Simulation summary

Q: What does r²SCAN give for TaNb2Mo3 in P4/mmm?
A: The phonon-induced electrical resistivity parallel to the basal plane at 300 K is 4.616 μΩ cm, the c-axis electron-phonon resistivity at 300 K is 5.658 μΩ cm, the e-ph coupling constant is 0.281 and the electron mean free path (EMFP) at 300 K is 14.97 nm.

Task: estimate the GGA-PBEsol result for HfZrVN2 (hafnium zirconium vanadium nitride) in R3m (same cell size and shape as HfZrNbN2).
Answer: phonon-induced electrical resistivity parallel to the basal plane at 300 K 63.21 μΩ cm, c-axis electron-phonon resistivity at 300 K 26.36 μΩ cm, e-ph coupling constant 0.582 and electron mean free path (EMFP) at 300 K 3.298 nm

Task: estimate the GGA-PBEsol result for Ir2Pt in I4/mmm.
Answer: phonon-induced electrical resistivity parallel to the basal plane at 300 K 6.997 μΩ cm, c-axis electron-phonon resistivity at 300 K 8.757 μΩ cm, e-ph coupling constant 0.428 and electron mean free path (EMFP) at 300 K 6.380 nm

Task: estimate the GGA-PBEsol result for the Y-Ag-Al compound YAgAl in P-62m (same cell size and shape as YCuAl).
Answer: phonon-induced electrical resistivity parallel to the basal plane at 300 K 38.30 μΩ cm, c-axis electron-phonon resistivity at 300 K 15.94 μΩ cm, e-ph coupling constant 0.273 and electron mean free path (EMFP) at 300 K 7.793 nm

Task: estimate the r²SCAN result for YZrSnC (yttrium zirconium tin carbide) in P-3m1 (remark: doubtful).
Answer: phonon-induced electrical resistivity parallel to the basal plane at 300 K 31.70 μΩ cm, e-ph coupling constant 0.449 and electron mean free path (EMFP) at 300 K 4.700 nm

Q: What does GGA-PBEsol give for AlB2-type NbB2?
A: The phonon-induced electrical resistivity parallel to the basal plane at 300 K is 8.637 μΩ cm, the c-axis electron-phonon resistivity at 300 K is 8.340 μΩ cm, the e-ph coupling constant is 0.685 and the electron mean free path (EMFP) at 300 K is 7.708 nm.
Measurements on NbB2 (P6/mmm) find a resistivity of 32 μΩ cm (hexagonal) and an electron–phonon coupling constant of 0.36 (polycrystal, by McMillan's formula, McMillan formula from calorimetric Tc and Debye temperature).

Task: estimate the r²SCAN result for TiNbAlC (titanium niobium aluminum carbide) in P-3m1.
Answer: phonon-induced electrical resistivity parallel to the basal plane at 300 K 14.26 μΩ cm, c-axis electron-phonon resistivity at 300 K 116.0 μΩ cm, e-ph coupling constant 0.198 and electron mean free path (EMFP) at 300 K 12.05 nm
Experiment gives TiNbAlC (P63/mmc) a resistivity of 78 μΩ cm (300 K).

Q: What does GGA-PBEsol give for the Sc-Ag compound Sc2Ag3 in I4/mmm (remark: doubtful)?
A: The phonon-induced electrical resistivity parallel to the basal plane at 300 K is 23.95 μΩ cm.

Q: What does GGA-PBEsol give for ThCr2Si2-type LaCo2Si2 in I4/mmm?
A: The phonon-induced electrical resistivity parallel to the basal plane at 300 K is 26.20 μΩ cm, the c-axis electron-phonon resistivity at 300 K is 11.72 μΩ cm, the e-ph coupling constant is 0.243 and the electron mean free path (EMFP) at 300 K is 7.851 nm.

Q: What does GGA-PBEsol give for the Y-Sc-Cd-Ag compound YScCdAg in P4mm (remark: doubtful)?
A: The phonon-induced electrical resistivity parallel to the basal plane at 300 K is 37.20 μΩ cm, the e-ph coupling constant is 0.466 and the electron mean free path (EMFP) at 300 K is 3.213 nm.

Task: estimate the GGA-PBEsol result for the La-Lu-Zn compound LaLu2Zn in P4mm (same cell size and shape as LaSc2Zn).
Answer: phonon-induced electrical resistivity parallel to the basal plane at 300 K 47.41 μΩ cm, c-axis electron-phonon resistivity at 300 K 115.1 μΩ cm, e-ph coupling constant 0.625 and electron mean free path (EMFP) at 300 K 2.585 nm

Task: estimate the r²SCAN result for WN in Pm-3m (-1% biaxial strain in the (001) plane).
Answer: phonon-induced electrical resistivity parallel to the basal plane at 300 K 17.76 μΩ cm, c-axis electron-phonon resistivity at 300 K 18.20 μΩ cm, e-ph coupling constant 0.538 and electron mean free path (EMFP) at 300 K 6.912 nm

Q: What does r²SCAN give for ZrIn2Ga in I4/mmm?
A: The phonon-induced electrical resistivity parallel to the basal plane at 300 K is 11.20 μΩ cm, the c-axis electron-phonon resistivity at 300 K is 11.88 μΩ cm, the e-ph coupling constant is 0.220 and the electron mean free path (EMFP) at 300 K is 16.22 nm.

Q: What does r²SCAN give for the Ca-Au-Ga-Al compound CaAuGaAl2 in I4mm?
A: The phonon-induced electrical resistivity parallel to the basal plane at 300 K is 11.12 μΩ cm, the c-axis electron-phonon resistivity at 300 K is 11.48 μΩ cm, the e-ph coupling constant is 0.302 and the electron mean free path (EMFP) at 300 K is 13.81 nm.

Q: What does GGA-PBEsol give for the Sr-Ga compound SrGa2 in P63/mmc (remark: doubtful)?
A: The phonon-induced electrical resistivity parallel to the basal plane at 300 K is 40.48 μΩ cm.

Q: What does r²SCAN give for the Hf-Cd-Zn compound HfCdZn in P4/nmm?
A: The phonon-induced electrical resistivity parallel to the basal plane at 300 K is 29.52 μΩ cm, the c-axis electron-phonon resistivity at 300 K is 48.21 μΩ cm, the e-ph coupling constant is 0.649 and the electron mean free path (EMFP) at 300 K is 6.287 nm.

Task: estimate the r²SCAN result for ZrTiNbN3 (zirconium titanium niobium nitride) in P312.
Answer: phonon-induced electrical resistivity parallel to the basal plane at 300 K 48.84 μΩ cm, c-axis electron-phonon resistivity at 300 K 53.02 μΩ cm, e-ph coupling constant 0.741 and electron mean free path (EMFP) at 300 K 2.470 nm

Q: What does GGA-PBEsol give for ordered ScTe0.5Se0.5 in P-6m2 (+3% [0001] uniaxial strain)?
A: The phonon-induced electrical resistivity parallel to the basal plane at 300 K is 50.11 μΩ cm, the c-axis electron-phonon resistivity at 300 K is 41.32 μΩ cm, the e-ph coupling constant is 0.360 and the electron mean free path (EMFP) at 300 K is 4.235 nm.

Q: What does r²SCAN give for the Sr-Ir-Zn compound Sr2IrZn in R3m?
A: The phonon-induced electrical resistivity parallel to the basal plane at 300 K is 21.22 μΩ cm, the c-axis electron-phonon resistivity at 300 K is 24.18 μΩ cm, the e-ph coupling constant is 0.350 and the electron mean free path (EMFP) at 300 K is 9.386 nm.

Task: estimate the r²SCAN result for the Sc-Pd-Cu compound Sc2PdCu in P4/mmm (same cell size and shape as Sc2PdAg) (remark: doubtful).
Answer: phonon-induced electrical resistivity parallel to the basal plane at 300 K 23.76 μΩ cm, c-axis electron-phonon resistivity at 300 K 27.66 μΩ cm, e-ph coupling constant 0.670 and electron mean free path (EMFP) at 300 K 3.989 nm

Task: estimate the GGA-PBEsol result for D019 Ti3In.
Answer: phonon-induced electrical resistivity parallel to the basal plane at 300 K 99.46 μΩ cm, c-axis electron-phonon resistivity at 300 K 43.45 μΩ cm, e-ph coupling constant 0.300 and electron mean free path (EMFP) at 300 K 3.932 nm

Task: estimate the GGA-PBEsol result for MoB3 (molybdenum boride) in R-3m.
Answer: phonon-induced electrical resistivity parallel to the basal plane at 300 K 18.47 μΩ cm, c-axis electron-phonon resistivity at 300 K 19.32 μΩ cm, e-ph coupling constant 0.225 and electron mean free path (EMFP) at 300 K 18.42 nm

Task: estimate the GGA-PBEsol result for the Sr-Zn-Ag compound SrZnAg in P-6m2.
Answer: phonon-induced electrical resistivity parallel to the basal plane at 300 K 12.06 μΩ cm, c-axis electron-phonon resistivity at 300 K 24.20 μΩ cm, e-ph coupling constant 0.371 and electron mean free path (EMFP) at 300 K 9.946 nm

Task: estimate the GGA-PBEsol result for the Pt-Cd-Ag compound PtCdAg2 in P-6m2 (remark: doubtful).
Answer: phonon-induced electrical resistivity parallel to the basal plane at 300 K 4.724 μΩ cm and e-ph coupling constant 0.235

Q: What does r²SCAN give for LaPtAl3 in I4mm?
A: The phonon-induced electrical resistivity parallel to the basal plane at 300 K is 23.90 μΩ cm, the c-axis electron-phonon resistivity at 300 K is 30.84 μΩ cm, the e-ph coupling constant is 0.466 and the electron mean free path (EMFP) at 300 K is 6.617 nm.

Task: estimate the r²SCAN result for the V-Ta compound VTa2 in P-3m1 (same cell size and shape as VMo2).
Answer: phonon-induced electrical resistivity parallel to the basal plane at 300 K 22.14 μΩ cm, c-axis electron-phonon resistivity at 300 K 17.70 μΩ cm, e-ph coupling constant 1.008 and electron mean free path (EMFP) at 300 K 2.706 nm

Task: estimate the r²SCAN result for the Mo-Nb-Cu-Al compound MoNbCu3Al3 in P4mm.
Answer: phonon-induced electrical resistivity parallel to the basal plane at 300 K 65.30 μΩ cm, c-axis electron-phonon resistivity at 300 K 93.26 μΩ cm, e-ph coupling constant 0.719 and electron mean free path (EMFP) at 300 K 2.036 nm

Task: estimate the r²SCAN result for the Ba-Sr-Pd-Zn compound BaSrPdZn in R3m (same cell size and shape as BaSrPdAl).
Answer: phonon-induced electrical resistivity parallel to the basal plane at 300 K 35.09 μΩ cm, c-axis electron-phonon resistivity at 300 K 39.23 μΩ cm, e-ph coupling constant 0.233 and electron mean free path (EMFP) at 300 K 8.647 nm

Task: estimate the r²SCAN result for ordered Hf0.5Ti0.5Cu2Al in P-6m2.
Answer: phonon-induced electrical resistivity parallel to the basal plane at 300 K 29.85 μΩ cm, c-axis electron-phonon resistivity at 300 K 25.18 μΩ cm, e-ph coupling constant 0.274 and electron mean free path (EMFP) at 300 K 7.394 nm

Task: estimate the r²SCAN result for ordered Ba0.5Sr0.5GaAl in P4mm.
Answer: phonon-induced electrical resistivity parallel to the basal plane at 300 K 25.74 μΩ cm, c-axis electron-phonon resistivity at 300 K 298.1 μΩ cm, e-ph coupling constant 0.210 and electron mean free path (EMFP) at 300 K 14.57 nm

Task: estimate the GGA-PBEsol result for the Hf-Au compound HfAu in P4/mmm.
Answer: phonon-induced electrical resistivity parallel to the basal plane at 300 K 19.52 μΩ cm, c-axis electron-phonon resistivity at 300 K 24.54 μΩ cm, e-ph coupling constant 0.825 and electron mean free path (EMFP) at 300 K 3.371 nm

Task: estimate the r²SCAN result for the Rh-Cu-Al compound Rh2CuAl3 in P4/mmm.
Answer: phonon-induced electrical resistivity parallel to the basal plane at 300 K 6.596 μΩ cm, c-axis electron-phonon resistivity at 300 K 5.974 μΩ cm, e-ph coupling constant 0.154 and electron mean free path (EMFP) at 300 K 35.62 nm